HSE06 gives TiNb2Pb [P42/mmc] a calculated band gap E_g of 0.00 eV.
SOGGA gives Fe5Co2Ni [Cmm2] (-1% uniaxial strain along [100]) a density of states N(E) averaged over approximately E_F ± 0.2 eV of 1.131 states/eV per atom, a spin polarization around the Fermi energy of -33.95 % and a maximum local spin moment of 2.413 Bohr magnetons.
As measured, unstrained BaCrO4 (Pnma) has a band gap of 2.6 eV. HSE06 predicts that BaCrO4 [I4_1/a, #88] ([100] axis strained uniaxially by -1%) has a calculated band gap E_g of 3.89 eV.
SevenNet-l3i5 (machine-learned potential) gives ZrRhAl5 [P4/mmm, #123] a wavenumber of the lowest-lying optical phonon at the Brillouin zone centre (negative if imaginary) of 98.26 1/cm.
MACE-MPA-0 (machine-learned potential) predicts that USbS [P4/nmm, #129] has an isotropic shear modulus μ (Hill approximation) of 50.59 GPa, a Young's modulus E in the Hill approximation of 123.8 GPa, an elastic stiffness c11 of 137.8 GPa, an elastic stiffness c12 of 80.11 GPa, an elastic stiffness c13 of 23.15 GPa and an elastic stiffness c33 of 149.3 GPa.
Experimentally, SbOCl (P21/c) has a formation enthalpy of -374 kJ/mol (single crystal, 298 K). HSE06 predicts that SbOCl [P4/nmm] (remark: doubtful: it includes the strain energy of another functional's geometry) has a formation energy per atom of -1.09 eV/atom.
r2SCAN predicts that Al4B2N4AsP [Cm, #8] (at the lattice parameters of Ga4B2N4AsP) has an average nearest-neighbor distance of 1.812 angstrom and an average Al-site bond length (3 nearest neighbors) of 1.963 angstrom.
PBEsol gives Ni5Al [Pmmn, #59] a net spin moment of 0.18 μB per atom.
Measurements on Fe3Ge (P63/mmc) find a volume of 12.21 Å³/atom (diffraction). AM05 gives Fe3Ge [Fm-3m] (spins ferromagnetic) a volume per atom of 11.2 Å^3/atom.
PBEsol0 predicts that La2ScGaO6 [C2/m] (on the lattice of La2ScAlO6) has a calculated band gap E_g of 6.27 eV.
PET-OMat-S (machine-learned potential) gives Nb3V5Ag [Imm2] an isotropic shear modulus μ (Hill approximation) of 33.73 GPa, a Young's modulus E in the Hill approximation of 94.62 GPa, a Poisson's ratio ν_H in the Hill approximation of 0.403, a longitudinal wave velocity of the polycrystalline aggregate of 5.237 km/s, a polycrystalline transverse sound velocity of 2.114 km/s and a Debye temperature from elastic constants of 284.8 K.
r2SCAN gives Zn2SnMg2Se5 [I4mm, #107] a crystallographic density D_x of 5.373 g/cc, an average nearest-neighbor distance of 2.652 angstrom, a lattice parameter a of 3.921 angstrom, a c-axis length of 27.87 angstrom and an average Zn-site bond length (6 nearest neighbors) of 2.774 angstrom.
PBEsol predicts that K4Au2PBi [Amm2, #38] has an electron effective mass of 0.33 m₀.
r2SCAN gives YAgSe2 [C2/m] (-1.5% biaxial strain in the (100) plane) (remark: doubtful) an electron effective mass of 0.72 m₀.
HSEsol predicts that Gd3Pb7 [Cmmm] (on the lattice of Gd3Sn7) has a calculated band gap E_g of 0.00 eV.
r²SCAN+rVV10 predicts that ordered Sc2Se2Te0.5S0.5 [C2/m, #12] has a hole effective mass (harmonic mean over directions) of 0.346 m₀.
HSE06 predicts that Sc10CoRu [P-1] (remark: doubtful: the average over energy may be far from the value at the Fermi level itself, and can even change the other way) has a density of states N(E) averaged over approximately E_F ± 0.4 eV of 0.606 states/eV per atom.
rVV10 gives Ge2CdO2I2 [C2/m, #12] a calculated band gap E_g of 1.73 eV.
PBEsol predicts that MgZn2O3 [P3m1, #156] ([11-20] axis strained by +2.4%, remaining dimensions unchanged) (remark: doubtful) has an ε_s of 9.0.
rSCAN predicts that NbSi [Amm2, #38] has a density of states N(E) averaged over approximately E_F ± 0.4 eV of 0.445 states/eV per atom.
PBEsol gives LiCa5Cd5Sn [Imm2, #44] a formation energy per atom of -0.38 eV/atom.
rVV10 predicts that Sn3HfSSe7 [Cm, #8] has a formation energy per atom of -0.56 eV/atom.
r2SCAN predicts that Sr2HgPAs [Cmc2_1, #36] has a bulk modulus B of 46 GPa.
PBEsol predicts that BaNa6Sb [R-3m, #166] has a formation energy per atom of -0.11 eV/atom.